In2AlGaO6 (R3) was studied in GLLB-SC, where its hole conductivity effective mass (directional harmonic mean) equals 2.031 m0. ferroselite (FeSe2) was studied in SevenNet-l3i5+D3(BJ) (machine-learned potential), where its volume equals 16.1 Å3/atom. When it is measured, the volume is 16.52 Å³/atom (198 K, diffraction). Within vdW-DF, MnFeCo3Ni3 (P-4m2) is found to have a magnetic moment of 1.41 μB/atom. Co6TiSiGe5 (P6mm) (-1.5% [0001] uniaxial strain) was studied in DFT-PBEsol, where its mean lateral strain ε_lat equals 0.465 %. Within LDA (VWN), cubic perovskite SrFeO3 (Pm-3m) is found to have a magnetic moment of 0.67 μB/atom. In experiments on SrFeO3 (Pm-3m), the saturation moment per atom is 0.7 μB (in a saturating field, 4 K, pulsed-field magnetization along [111]). ordered Cd0.5Zn0.5O (P3m1) (-2.25% biaxial strain parallel to (0001)) was studied in DFT-PBE, where its strain energy Es equals 7.383 meV atom⁻¹ and its ⟨σ∥⟩ (tension positive) equals -3.584 GPa. HfGeSiO6 (P2) was studied in rSCAN (remark: doubtful: it includes the strain energy of another functional's geometry), where its E_f equals -2.68 eV/atom. ordered Sn0.5Ge0.5O2 (Cmmm) (+3% [001] uniaxial strain) was studied in DFT-PBE, where its volume equals 11.6 Å3/atom.